{"compound": "LiScF4", "space_group": "I41/a, no. 88", "system": "temperature: 300", "method": "Boltzmann equation in PET-MAD (on a structure that the potential relaxed and DFT didn't)", "phonon mean free path at 50% cumulative lattice thermal conductivity at 300 K (BTE, machine-learning potential) [nm]": 10.6}
{"compound": "MgBe2AlN3", "space_group": "P63mc, no. 186", "method": "r2SCAN meta-GGA", "static k value": 11.0}
{"compound": "ThNi2Si2", "space_group": "I4/mmm", "method": "r2SCAN meta-GGA", "cell volume per atom [Å³/atom]": 15.8, "observed": "volume 15.87 Å³/atom (diffraction)"}
{"compound": "MgPt4Al4", "space_group": "R-3m", "method": "DFT (PBE)", "volumetric mass density [g cm⁻³]": 10.56, "energy relative to competing phases [meV per atom]": 62, "atomization energy per atom [eV per atom]": 5.07, "total density of states (TDOS) at EF [per eV per atom]": 0.44}
{"compound": "BaSr2SiO5", "space_group": "I4/mcm, no. 140", "method": "HSE06 hybrid DFT", "theoretical direct gap Eg^dir [eV]": 5.43}
{"compound": "NiCr2Se2S2", "space_group": "C2/m", "method": "r2SCAN meta-GGA", "cell volume per atom [Å³/atom]": 17.6}
{"compound": "BaCuScS3", "space_group": "Cmcm", "method": "HSE06 hybrid DFT", "theoretical energy gap [eV]": 1.81, "observed": "band gap 2.06 eV (powder, diffuse reflection spectroscopy)"}
{"compound": "ThS2", "space_group": "Fm-3m, no. 225", "method": "r2SCAN, fully quasi-harmonic", "fully quasi-harmonic mean linear thermal expansivity at T = 300 K computed with r2SCAN [ppm/K]": 10.0}
{"compound": "NaTmHg4Tl2", "space_group": "Amm2, no. 38", "method": "r2SCAN meta-GGA", "cell volume per atom [Å³/atom]": 24.4}
{"compound": "ordered Sr0.5Ca0.5As", "space_group": "P-62m, no. 189", "method": "r2SCAN+rVV10", "volumetric mass density [g cm⁻³]": 4.07, "energy relative to competing phases [meV per atom]": 0, "atomization energy per atom [eV per atom]": 3.86}
{"compound": "CsAg3S2", "space_group": "P-3m1", "method": "r2SCAN+rVV10", "cell volume per atom [Å³/atom]": 29.0, "observed": "CsAg3S2 (C2/m): volume 24.09 Å³/atom (diffraction)"}
{"compound": "Li2SiN2", "space_group": "Ibam", "method": "r2SCAN meta-GGA", "net magnetic moment μ [μB/atom]": 0.00}